Simulation summary

When AlB2 in R-3m is calculated with r2SCAN, the density is 2.98 g/cm³, the energy above competing phases is 125 meV/atom, the cohesive energy is 5.26 eV/atom and the states at Fermi level is 0.20 per eV per atom. Experiment gives AlB2 (P6/mmm) a density of 3.19 g/cm³ (298 K).
We ran r2SCAN on CsNa4Ba in F-43m and found that its volume is 52 Å³/atom.
We ran r2SCAN on SrGeO3 in P-1 and found that its volume is 15 Å³/atom. When it is measured, the volume is 15.06 Å³/atom (diffraction).
We ran HSE06 on RuP4 in C2/c and found that its calculated least direct gap is 2.02 eV. Experiment gives RuP4 (r, CdP4 type, P21/c) a band gap of 0.38 eV (powder, 300 to 500 K, thermal gap, twice the resistivity activation energy, resistivity vs temperature).
We ran r2SCAN+rVV10, from the optical spectrum on Ba7Bi8O24 in R32 and found that its plasma energy of the free electrons is 3.54 eV.
When Ba2LaGaTeSe4 in Ima2 is calculated with SCAN, the formation energy is -1.8 eV/atom.
When MnIr2Se4 in C2/m is calculated with r2SCAN (remark: without scattering by spins), the lattice thermal conductivity along a at 300 K by the Boltzmann equation in r2SCAN is 2.73 W/(m K), the lattice thermal conductivity along b at 300 K by the Boltzmann equation in r2SCAN is 8.00 W/(m K), the lattice thermal conductivity along c at 300 K by the Boltzmann equation in r2SCAN is 6.67 W/(m K), the mean lattice thermal conductivity with one isotope of each element at 300 K by the Boltzmann equation in r2SCAN is 5.42 W/(m K) and the lattice thermal conductivity in its best direction at 300 K by the Boltzmann equation in r2SCAN is 8.00 W/(m K).
We ran r2SCAN on Na2YSbO in P4/mmm and found that its net magnetic moment is 0.0 μB/atom.
When CaGa2Si2As2 in R-3m is calculated with r2SCAN, the bulk modulus is 71 GPa.
When SbIF2 in Pca21 is calculated with r2SCAN+D4, the net magnetic moment is 0.0 μB/atom.
We ran HSE06 on Ag2MgGeS4 in Pc (remark: with a line 97% as strong at 338 cm⁻¹) and found that its frequency of the strongest infrared line in HSE06 is 393 cm⁻¹.
We ran r2SCAN on Na5Pr4Ge4O16F in I-4 and found that its lattice thermal conductivity in its best direction at 300 K by the Boltzmann equation in r2SCAN is 1.45 W/(m K).
When LiHgAsS4 in I-4 is calculated with r2SCAN+rVV10, the density is 4.08 g/cm³ and the cohesive energy is 2.96 eV/atom.
We ran r2SCAN on Ca2InO(OH)3 in P21/m and found that its net magnetic moment is 0.0 μB/atom.
We ran r2SCAN on the (0001) surface of In3SnO6 in R-3 and found that its ionization energy is 6.1 eV.
When ZrTi in Amm2 is calculated with r2SCAN, from the Fermi surface, the mean plasma frequency is 2.31 eV.